First-principles data

* InAl2P2As [I-4m2], -3% biaxial strain in the (001) plane: GFN1-xTB (tight binding) ΔE vs. the undeformed cell 10.33 meV per atom, mean in-plane stress (negative in compression) -2.514 GPa
* TiOs [Pm-3m], on the lattice of HfOs: DFT (PBEsol) calculated bandgap 0.00 eV [expt.: unstrained TiOs (B2, Pm-3m): band gap = 0 eV (a metal, no gap)]
* LaAl2Ge2 [P-3m1]: r2SCAN meta-GGA volume per atom 22.5 A^3/atom [expt.: volume = 22.43 Å³/atom (diffraction)]
* rock-salt rubidium bromide [Fm-3m]: r2SCAN meta-GGA calculated bandgap 4.84 eV [expt.: band gap = 7.2 eV (NaCl structure)]
* Lu (lutetium) [P63/mmc]: DFT (PBEsol) lowest zone-center optical phonon frequency (negative if imaginary) 73.18 cm-1, 300 K lattice-scattering resistivity along c 24.41 μΩ cm, λep 0.570, mean free path le of conduction electrons at 300 K 2.696 nm [expt.: resistivity = 34.7 μΩ cm (along c, 295 K, handbook value), electron–phonon coupling constant = 0.31]
* BNO4 [I-4]: DFT (PBEsol) mass density 3.050 g/cm3, ⟨dNN⟩ 1.396 Å, cell parameter a 4.014 Å, lattice constant c 6.004 Å, ⟨dNN⟩ (N site, 4-fold coordination) 1.380 Å
* Nowotny–Juza lithium zinc nitride, -1.5% biaxial strain parallel to (111): PBE0@PBE calculated bandgap 2.63 eV [expt.: unstrained LiZnN (F-43m): band gap = 1.91 eV (at an unstated temperature)]
* hexagonal diamond silicon [P63/mmc], -3% biaxial strain parallel to (10-10): r2SCAN meta-GGA calculated bandgap 0.00 eV [expt.: unstrained Si (4-layer polytype, P63/mmc): band gap = 1.2 eV (optical transmission)]
* α-NiS [P63/mmc], at 15 GPa: r2SCAN meta-GGA basal-plane ρe-ph at 300 K 42.16 μΩ cm, 300 K lattice-scattering resistivity along c 21.67 μΩ cm, mean free path le of conduction electrons at 300 K 3.867 nm
* Ti2CuIn [I4/mmm]: DFT (PBEsol) basal-plane resistivity scaling figure of merit (ρ0λ) 5.562 10⁻¹⁶ Ω m², ρ × λ parallel to the c axis 11.78 10⁻¹⁶ Ω m²
* zinc-blende GaAs [F-43m], +1.2% uniaxial strain along [110]: DFT-LDA volume per atom 22.2 A^3/atom [expt.: unstrained GaAs (F-43m): volume = 22.59 Å³/atom (diffraction)]
* hexagonal rhenium diboride, at 8 gigapascals: DFT (PBEsol) resistivity ρ at 300 K 5.3 μΩ cm
* CaZn2O3 [I4/mmm]: rigid-ion Morse (force field) G_Hill 48.70 GPa, Young's modulus (Voigt–Reuss–Hill average) 130.9 GPa, C11 234.6 GPa, C12 94.30 GPa, C13 80.91 GPa, C33 278.2 GPa
* rock-salt strontium oxide [Fm-3m], -0.5% biaxial strain parallel to (111): PBEsol+D3(BJ) volume per atom 16.3 A^3/atom [expt.: unstrained SrO (Fm-3m): volume = 14.99 Å³/atom (diffraction)]
* wurtzite zinc oxide, (0001) in-plane biaxial strain of +2%, no out-of-plane cell relaxation: DFT (PBEsol) orientationally averaged effective hole mass (harmonic average) 0.385 m₀, ΔE vs. the undeformed cell 7.460 meV per atom, mean in-plane stress (negative in compression) 6.114 GPa [expt.: unstrained ZnO (wurtzite, P63mc): hole mass = 0.59 m_e (single value)]
* Li8Se3O [Pm-3m]: DFT (PBEsol) (remark: doubtful) orientationally averaged effective hole mass (harmonic average) 0.848 m₀, Poisson's ratio νH in the Hill approximation 0.405
* B2 W0.5Mo0.5 [Pm-3m]: AM05 DOS within ~0.2 eV of EF 0.512 states/eV per atom, Fermi-surface average of vF 6.424 10⁵ m/s
* SiGe [P-3m1]: GW (G0W0@PBE) calculated bandgap 0.63 eV [expt.: Si0.5Ge0.5 (alloy, amorphous): optical gap = 1.45 eV (film, hydrogenated a-Si,Ge:H, about 50 at.% Ge, glow discharge, Tauc plot)]
* Y3ScNi4Bi4 [P-43m]: DFT (PBEsol) bulk modulus 92 GPa
* IrAgNiAl3 [P4mm]: DFT (PBEsol) lowest zone-center optical phonon frequency (negative if imaginary) 68.15 cm-1, basal-plane ρe-ph at 300 K 10.09 μΩ cm, 300 K lattice-scattering resistivity along c 10.18 μΩ cm, λep 0.263, mean free path le of conduction electrons at 300 K 18.83 nm
* bcc molybdenum: r2SCAN meta-GGA DOS within ~0.2 eV of EF 0.568 states/eV per atom, Fermi-surface average of vF 8.331 10⁵ m/s, Drude plasma energy ħω_p averaged over directions 8.673 eV, mean ρ0 × λ over crystal directions 6.240 10⁻¹⁶ Ω m² [expt.: plasma energy = 7.2 eV (295 K, Drude fit); Mo (Im-3m): product of resistivity and mean free path = 6.2 10⁻¹⁶ Ω m² (film, 295 K, by Fuchs' model, Fuchs-Sondheimer fit of resistivity against thickness)]
* CsCl-type YCu: DFT (PBEsol) (remark: without LO-TO splitting) top zone-centre optical mode 147 cm-1
* ordered CdSe0.25S0.75 [Cm]: PET-OMAD-S (machine-learned potential) volume per atom 25.6 A^3/atom
* Na2Au [I4/mcm]: SevenNet-0 (machine-learned potential) volume per atom 25.9 A^3/atom [expt.: volume = 25.31 Å³/atom (diffraction)]
* AlB2-type zirconium diboride: DFT (PBEsol) basal-plane ρe-ph at 300 K 4.461 μΩ cm, 300 K lattice-scattering resistivity along c 5.620 μΩ cm, λep 0.114, mean free path le of conduction electrons at 300 K 51.11 nm [expt.: resistivity = 9.2 μΩ cm (298 K), resistivity = 9.2 μΩ cm (AlB2 type, 293 K)]
* CsRbO6Br2 [R3m]: DFT (PBEsol) heat of formation -0.72 eV/atom
* NaTl-type LiZn [Fd-3m]: r²SCAN+rVV10 volume per atom 14.1 A^3/atom [expt.: volume = 15.14 Å³/atom (diffraction)]
* NiRuAl2 [Fm-3m]: r2SCAN meta-GGA DOS within ~0.4 eV of EF 0.344 states/eV per atom
* Ti2WAl5 [P4/mmm]: EAM (force field) lowest zone-center optical phonon frequency (negative if imaginary) 86.08 cm-1
* TaW2CN2 [P-6m2]: PET-MAD-S 1.6 (machine-learned potential) (remark: without LO-TO splitting) top zone-centre optical mode 534 cm-1
* Zr2RuC [P63/mmc]: DFT (PBEsol) DOS within ~0.2 eV of EF 0.674 states/eV per atom, G_Hill 83.08 GPa, Young's modulus (Voigt–Reuss–Hill average) 217.4 GPa, C11 308.6 GPa, C12 103.7 GPa, C13 131.9 GPa
* PbSnSe2 [R-3m]: PET-OMAD-S (machine-learned potential) heat of formation -0.48 eV/atom